Calculated properties

DFT (PBEsol) gives Ba substituting for Na in monoclinic NaOH in P21/m (12.5% Ba) (remark: doubtful) a total magnetization of the cell of 0.125 μ_B and a largest local magnetic moment (spin contribution) of 0.001 μ_B.
DFT-LDA gives the (0001) surface of A-type Y2O3 in P-3m1 (11.8 Å film) an ionization potential (IP) of 6.75 eV.
r2SCAN+D4+SOC predicts that Zn2PCl in P3m1 has a mean atomic volume of 22.1 Å^3/atom.
r2SCAN+rVV10 predicts that a sheet of alpha-SnS in Pnma (1 layer) has a cleaving energy of 0.51 J m-2.
DFT (PBE) predicts that TaSnSe4 in C2/m (remark: doubtful: it includes the strain energy of another functional's geometry) has an enthalpy of formation of -0.52 eV atom⁻¹.
PBE0@PBE gives Cs3Mg3BrCl8 in Cm a computed E_g of 6.75 eV.
r2SCAN meta-GGA predicts that the (101) face of MgTaNbO6 in P-421m (8.4 Å thick) has a surface formation energy of 1.34 J m-2.
HSEsol predicts that MgZn2O3 in P3m1 has a computed maximum bandgap in the neighbourhood of the Fermi energy of 2.850 eV and a computed electronic gap between occupied and empty levels of 2.850 eV. Measurements on MgZn2O3 (alloy, P63mc) find a band gap of 3.99 eV (film, optical transmission).
DFT (PBEsol) gives ordered Ga0.5Al0.5P in P3m1 a cell parameter a of 3.846 Å and a lattice constant c of 6.333 Å.
DFT (PBE) predicts that HfC in I4/mmm (-0.8% biaxial strain in the (001) plane) has a cell parameter a of 3.260 Å and a lattice constant c of 4.663 Å.
r2SCAN meta-GGA gives gallium on the silicon site in WSiC2 in P63mc (with 25% gallium) a density of electronic states g(E) within roughly 0.4 eV on either side of the Fermi level of 0.396 states/eV per atom.
MACE-MPA-0 (machine-learned potential) gives neutral antisite niobium on the titanium sublattice in TiNbN2 in P-6m2 (36-atom simulation cell, with respect to the elemental phases) a formation energy of 1.23 eV.
DFT (PBE) predicts that HfNbO4 in I41/amd has a cell parameter a of 5.036 Å, a lattice constant c of 10.12 Å, a density ρ of 8.680 g/cc, a mean nearest-neighbor separation of 2.176 Å and a mean interatomic distance between niobium and its 8 nearest neighbouring atoms of 2.171 Å.
r2SCAN meta-GGA gives the (001) face of NiSbS in P213 (8.8 Å thick) a work function φ of 4.65 eV.
r2SCAN meta-GGA gives ordered Sn0.5Ge0.5 in P4/nmm a density of electronic states g(E) within roughly 0.4 eV on either side of the Fermi level of 0.460 states/eV per atom.
HSE06 hybrid DFT gives a neutral phosphorus vacancy (next to 3 Al and 1 Ga) in ordered In0.25Ga0.25Al0.5P in P3m1 (32-atom supercell) (remark: doubtful) a total magnetization of the cell of 0.500 μ_B and a largest local magnetic moment (spin contribution) of 0.040 μ_B.
DFT (PBEsol) predicts that titanium on the niobium site in a sheet of NbSe2Br2 (1/6 substitution) has an E_vac − E_CBM of 4.68 eV.
MACE-MPA-0 (machine-learned potential) predicts that wurtzite BN has an enthalpy of formation of -1.25 eV atom⁻¹. When it is measured, the formation enthalpy is -263.2 kJ/mol (powder, 298.15 K, fluorine bomb calorimetry).
r2SCAN meta-GGA gives a neutral titanium vacancy (next to 6 N) in Ti5CN4 in C2/m (30-atom supercell) a density of electronic states g(E) within roughly 0.4 eV on either side of the Fermi level of 0.287 states/eV per atom.
HSE06+D3(BJ)-ATM predicts that HfPtS2Se2 in Imm2 has a computed smallest valence-to-conduction band gap at the same k-point of 1.328 eV.
DFT (PBEsol) gives the (10-10) face of wurtzite ZnS (13.1 Å thick) a surface formation energy of 0.47 J m-2.
vdW-DF2 predicts that scandium on the calcium site in CaMgF4 in P4/mmm (1/4 substitution) has a total magnetization of the cell of 0.968 μ_B and a largest local magnetic moment (spin contribution) of 0.713 μ_B.
DFT (PBE) gives the (001) surface of SrPtIn2 in Cmcm (4.0 Å film) a work function φ of 3.65 eV.
CHGNet 0.3.0 (machine-learned potential) gives CoCuRh4O8 in F-43m a Voigt–Reuss–Hill shear modulus of 28.38 GPa, a polycrystalline Young's modulus (Hill) of 78.94 GPa, a highest zone-center phonon frequency of the computed cell of 442.5 cm-1, an enthalpy of mixing ΔH_mix from the Fd-3m end members CuRh2O4 and CoRh2O4 of -3.665 meV/atom, a VRH Poisson's ratio of 0.391 and a polycrystalline longitudinal sound velocity of 4.802 km s⁻¹.
DFT-LDA gives 1T-TaS2 in P-3m1 a density of electronic states g(E) within roughly 0.4 eV on either side of the Fermi level of 0.463 states/eV per atom.
HSE06@PBE gives an isolated sheet of HfSSe a computed E_g of 1.56 eV.
MACE-MPA-0 (machine-learned potential) predicts that Co5ZnO8 in F-43m has a bulk modulus B of 154 GPa.
r2SCAN meta-GGA gives Ga4Al2Sb2PN3 in Pm a density of electronic states g(E) within roughly 0.4 eV on either side of the Fermi level of 0.202 states/eV per atom.
DFT (PBEsol) gives the (001) face of Fe in Fm-3m (6.8 Å thick) (remark: doubtful) a density of electronic states g(E) within roughly 0.2 eV on either side of the Fermi level of 1.953 states/eV per atom.
DFT (PBEsol) gives the (110) surface of KMnFeAs2 in Cmme (4.9 Å film) a mean nearest-neighbor separation of 2.447 Å, a height difference between the highest and lowest nuclei in the film of 3.638 Å and a minimum interatomic distance of 2.238 Å.
r2SCAN+D3(BJ)-ATM gives rocksalt MgSe in Fm-3m a highest zone-center phonon frequency of the computed cell of 227.2 cm-1.
PBE+D3 gives an isolated sheet of BiSbSeTe2 in C2/m (2 layers thick) an E_vac − E_CBM of 4.49 eV.